1. Ti3MoSi8 [C222]: SCAN DOS near E_F (about ±0.4 eV) 0.321 states/eV per atom
2. Mo4S7Se [Cm], uniaxial strain ε = +0.5% along [010]: r2SCAN+D3(BJ) E(ε) − E(0) 0.258 meV atom⁻¹, applied uniaxial stress (σ > 0 for tension) 1.037 GPa
3. FeNi7 [Fm-3m]: EAM (force field) K_0 171 GPa
4. TaMoN [P3m1]: PBEsol ΔE_f -0.6 eV/atom
5. Fe3SO6 [R3], pressure: 10 GPa: SevenNet-0 (machine-learned potential) atomic volume 11 Å³/atom
6. PdSeS [P21/c], +1% uniaxial strain along [001]: rev-vdW-DF2 maximum first-shell bond length around sulfur 2.394 Å, average transverse strain -1.855 %
7. SrAg3AuSb2 [R3m]: LDA DOS near E_F (about ±0.2 eV) 0.177 states/eV per atom
8. ZrSi7C8 [P3m1]: LDA atomic volume 11 Å³/atom
9. Tl6MnO4 [P6_3mc]: PBE+U net magnetic moment μ 0.5 μB/atom
10. Mg3SSe2 [Imm2]: PBEsol lowest zone-centre optic mode frequency (negative when imaginary) 69.45 cm⁻¹, average ε_∞ 4.542, n_∞ (orientational average) 2.131
11. RhCu3Al8 [C2]: PBEsol crystal density 4.799 g/cm³, average nearest-neighbor distance 2.494 Å, a 7.662 Å, b lattice parameter 6.010 Å, c 7.840 Å, conventional unit-cell parameter β 102.5 degrees
12. NaLi7O4 [R-3m]: MACE-MPA-0 (machine-learned potential) elastic modulus C11 70.82 GPa, elastic modulus C12 41.52 GPa, elastic modulus C13 17.12 GPa, elastic modulus C33 84.68 GPa, elastic modulus C44 9.03 GPa
13. Ti2AlN3 [C2/m]: HSEsol theoretical energy band gap 0.0 eV
14. Ag8S [F-43m]: rSCAN DOS near E_F (about ±0.2 eV) 0.162 states/eV per atom
15. Ti2InS3 [P-3m1]: PBE atomic volume 19 Å³/atom
16. NbMoSe3Te [P3m1], +2% (0001) biaxial strain, out-of-plane dimension fixed: optB88-vdW DOS near E_F (about ±0.2 eV) 0.562 states/eV per atom, E(ε) − E(0) 9.831 meV atom⁻¹, mean in-plane stress σ_∥ (positive = tensile) 3.388 GPa
17. Mg3CdO4 [Pm-3m], +2% (001) biaxial strain, out-of-plane dimension fixed: BLYP E(ε) − E(0) 7.922 meV atom⁻¹, mean in-plane stress σ_∥ (positive = tensile) 5.375 GPa
18. BaCaSn2O6 [P4/mmm]: r²SCAN K_0 164 GPa
19. 8H-ZnS [P6_3mc]: HSE06@PBE theoretical E_g (direct) 3.415 eV; vs measured: band gap 3.83 eV (8H)
20. LiBiNb2O6 [P4/mmm]: PBE ΔE_f -2.0 eV/atom
21. NiMn2Se4 [Fd-3m], uniaxial strain ε = +1.5% along [001]: PBE (remark: doubtful) atomic volume 20 Å³/atom
22. SnSi5C6 [Cm], -2% (001) biaxial strain: GFN1-xTB (tight binding) atomic volume 11 Å³/atom
23. InB2N2Sb [P3m1], pressure: 6 GPa: r2SCAN+D3(BJ) DOS near E_F (about ±0.2 eV) 0.121 states/eV per atom
24. BiScSTe2, sheet: PBEsol (remark: doubtful) CBM depth below vacuum 4.9 eV
25. HgGeNP [P-6m2]: PET-MAD-S 1.6 (machine-learned potential) (remark: doubtful: it includes the strain energy of another functional's geometry) ΔE_f 1.3 eV/atom
26. YSc2InN4 [P2/m], uniaxial strain ε = -1% along [001]: PBEsol atomic volume 12 Å³/atom
27. La2AuCoSb4 [P-4m2], -0.75% (001) biaxial strain: PET-OMat-S (machine-learned potential) E(ε) − E(0) 0.721 meV atom⁻¹, mean in-plane stress σ_∥ (positive = tensile) -0.604 GPa
28. BaTiTe2H2 [Pmm2], +2.25% (100) biaxial strain: PBE a 3.805 Å, b lattice parameter 4.295 Å, c 7.756 Å, crystal density 5.795 g/cm³, average nearest-neighbor distance 2.374 Å, min. H–1NN distance 1.814 Å
29. Cs2AgYCl6 [Fm-3m]: PBEsol ΔE_f -1.9 eV/atom
30. K3Mo2Cl9 [P6_3/mmc], +3.6% (0001) biaxial strain: PBE net magnetic moment μ 0.3 μB/atom
31. LaBiSc2O6 [R32]: PBEsol+U electron effective mass 0.49 m0
32. ZrN [P6_3/mmc]: PBE atomic volume 13 Å³/atom; vs measured: ZrN (Fm-3m): volume 11.99 Å³/atom (diffraction)